DFT results

compound; symmetry; method; mean atomic volume [Å3/atom]; experiment
HoAu3; Pmmn; r2SCAN+D4; 19.3; volume = 19.13 Å³/atom (diffraction)